DFT results

[PBEsol] CoPt2Ni2 (R3m, #160), neutral oxygen interstitial, 35-atom cell: density of states within about 0.4 eV of the Fermi level = 1.347 states/eV per atom, spin polarisation near the Fermi level = -48.05 %, net spin moment of the cell = 24.59 μB, largest spin moment on one atom = 1.878 μB
[PET-OMat-S (machine-learned potential)] 21R-SiC (R3m): energy of formation = -0.26 eV/atom; vs measured: SiC (β, cubic, F-43m): formation enthalpy = -65.3 kJ/mol (298 K)
[mTASK] tetradymite-type Sb2SeTe2: computed widest gap near the Fermi level = 0.417 eV, computed gap between filled and empty levels = 0.417 eV; vs measured: band gap = 0.34 eV (296 K, optical transmission)
[PET-OMat-S (machine-learned potential)] FeCo3Ga4 (P4/mmm, #123), mercury-for-gallium substitution (next to 4 Co and 4 Fe), 1 in 16: substitution energy = 1.97 eV
[optB86b-vdW] CrMnAl2 (P4mm, #99), (110) surface, 8.2 Å film: work function = 4.72 eV
[r2SCAN+rVV10] Ta2NbRh2Co7 (P4mm, #99), neutral tantalum-on-niobium antisite defect, 48-atom cell, from the pure elements: defect formation energy = -0.29 eV
[LDA] ordered ScAs0.5Sb0.5 (P6_3/mmc, #194) (remark: doubtful): density of states within about 0.4 eV of the Fermi level = 0.275 states/eV per atom
[r2SCAN] SrMo6Se8 (R-3, #148), titanium-for-molybdenum substitution, 1 in 12: lattice constant a = 9.693 Å, lattice constant c = 12.10 Å, mean distance from the doped site to its 9 nearest neighbours = 2.775 Å, change in volume per atom = 0.350 %
[r2SCAN+SOC] Sn5Ge7 (Cm, #8), antimony-for-tin substitution (site 2 of 5), 1 in 10: density of states within about 0.4 eV of the Fermi level = 0.200 states/eV per atom
[LDA] NaMo6Se8 (R-3, #148), neutral molybdenum-site vacancy, 30-atom cell, from the pure elements (remark: doubtful: it includes the strain energy of another functional's geometry): defect formation energy = 2.61 eV
[r2SCAN] AgAl (P4/mmm, #123), (100) surface, 10.0 Å film: work function = 4.23 eV
[HSE06] Au4ZnCdSi2Se8 (Pm): energy of mixing from Au2CdSiSe4 and Au2ZnSiSe4 in the Pmn21 structure = 1.686 meV/atom
[rVV10] Sb2CrS6 (C2/m, #12): volume = 22.5 Å³/atom
[r2SCAN] D019 Fe3Ga, silver-for-iron substitution, 5.56% Ag: density of states within about 0.4 eV of the Fermi level = 0.586 states/eV per atom, spin polarisation near the Fermi level = -42.33 %, net spin moment of the cell = 43.61 μB, largest spin moment on one atom = 2.772 μB
[HSE06] monoclinic LaPO4, neutral oxygen-site vacancy (site 3 of 4), 24-atom cell: computed widest gap near the Fermi level = 5.136 eV, computed gap between filled and empty levels = 5.136 eV; vs measured: undoped LaPO4 (P21/c): band gap = 8.7 eV
[PBEsol+U] MgTiO3 (P-1, #2), (010) surface, 9.7 Å film (remark: doubtful: it includes the strain energy of another functional's geometry): surface energy = 1.14 J/m2
[HSE06] LaSnSe (I4/mmm, #139), (100) surface, 8.4 Å film (remark: doubtful: it includes the strain energy of another functional's geometry): surface energy = 0.80 J/m2
[r2SCAN] Y2IrPd3Ga4 (P-4m2, #115), aluminum-for-gallium substitution (site 2 of 3), 1 in 12: substitution energy = -0.23 eV
[r2SCAN] body-centered tetragonal In, substitutional niobium, 1 in 32 (remark: doubtful: the k-mesh, or the interpolation on it, may be too coarse): lattice constant a = 3.210 Å, lattice constant c = 4.953 Å
[r2SCAN] Ti2N2S (P6_3/mmc, #194), arsenic-for-sulfur substitution, 1 in 6: density of states within about 0.4 eV of the Fermi level = 0.142 states/eV per atom
[PBEsol] CaEuFe4Si4 (Cmmm, #65): density = 5.857 g/cm³, mean distance to the nearest neighbour = 2.417 Å, lattice constant a = 5.526 Å, lattice constant b = 9.801 Å, lattice constant c = 5.524 Å, mean distance from Ca to its 16 nearest neighbours = 3.094 Å
[HSEsol] TlOCl, bromine-for-chlorine substitution in a sheet, 1 in 8: computed widest gap near the Fermi level = 2.196 eV, computed gap between filled and empty levels = 2.196 eV
[N12] Au5CuBi4, (110) film, about 12 Å thick, with As for the outermost Bi: work function = 4.33 eV
[MVS] Pd3Sn2S2 (I2_13, #199): density of states within about 0.4 eV of the Fermi level = 0.332 states/eV per atom